Simulation summary

Q: What does r2SCAN give for cubic SrVO3 [Pm-3m]?
A: The volume per atom is 11.3 Å3/atom.
When SrVO3 (Pm-3m) is measured, the volume is 11.35 Å³/atom (diffraction).

Q: What does r2SCAN give for Cu6TaO8 [I422]?
A: The volume per atom is 12.7 Å3/atom.

Q: What does r2SCAN give for Ag1 Au2 O12 V3 [#15]?
A: The volume per atom is 15.4 Å3/atom.

Task: estimate the r2SCAN result for O1 Sn1 Ti8 [#20].
Answer: volume per atom 16.3 Å3/atom

Task: estimate the r2SCAN+rVV10 result for As1 Ba5 K1 O2 Si1 [#26].
Answer: volume per atom 29.5 Å3/atom

Q: What does r2SCAN give for CaY2Zr2C3 [P63/mmc]?
A: The volume per atom is 19.4 Å3/atom.

Task: estimate the r2SCAN result for B16 Hg2 V9 [#166].
Answer: volume per atom 8.9 Å3/atom

Q: What does r2SCAN+U give for Ca1 Co2 La2 O12 Si3 [#142]?
A: The volume per atom is 11.9 Å3/atom.